Computed values

[BEEF-vdW] antifluorite diberyllium boride: formation energy from the elements = 0.05 eV atom⁻¹ [observed: formation enthalpy = -16.7 kcal/mol (298 K)]
[vdW-DF3-opt2] A15 GaCr3: cell length a = 4.558 Å [observed: a = 4.652 Å (diffraction)]
[revPBE+D3] osmium digermanide (OsGe2) (C2/m): cell length a = 8.992 Å, b = 3.073 Å, lattice parameter c = 7.653 Å, crystallographic angle β = 119.15 degrees
[optB88-vdW] rock-salt EuSe (Fm-3m) (remark: the same as without the splitting, since it is a metal in optB88-vdW): highest zone-center phonon frequency with LO-TO splitting = 140 cm⁻¹ [observed: zone-centre LO phonon = 189 cm⁻¹ (cubic, 2 K, IR measurement)]
[vdW-DF2] europium(II,III) sulfide (Eu3S4) (I-43d): net spin moment = 2.71 μ_B/atom
[MS2] lead fluoride (PbF2) (Fm-3m): B0 = 77 GPa [observed: bulk modulus = 61 GPa (fluorite, mean cation polyhedral modulus, equals crystal's by symmetry)]
[PBE+D3] Ba2TiGe2O8 (Cmm2) (remark: of the electrons alone, at long wavelengths): refractive index = 1.87, n_max − n_min = 0.0442
[r2SCAN+D3] diamond-cubic germanium: TO phonon frequency at Γ = 301 cm⁻¹, zone-center LO phonon frequency = 301 cm⁻¹ [observed: zone-centre TO phonon = 300 cm⁻¹ (diamond, k = 0), zone-centre LO phonon = 9.02 THz, or 301 cm⁻¹ (diamond)]
[r2SCAN+rVV10] rock-salt hafnium carbide: elastic stiffness c33 = 534 GPa, elastic stiffness c44 = 189 GPa, elastic stiffness c66 = 189 GPa [observed: C44 = 180 GPa]
[HSEsol] rock-salt CaS (Fm-3m): highest zone-center phonon frequency with LO-TO splitting = 356 cm⁻¹, zone-center LO phonon frequency = 356 cm⁻¹ [observed: zone-centre LO phonon = 342 cm⁻¹]
[rVV10] Au2Hf (I4/mmm): cell volume per atom = 19.2 Å3/atom
[MS2] beta-iron selenide (P4/nmm) (remark: in its own antiferromagnetic order): net spin moment = 0.00 μ_B/atom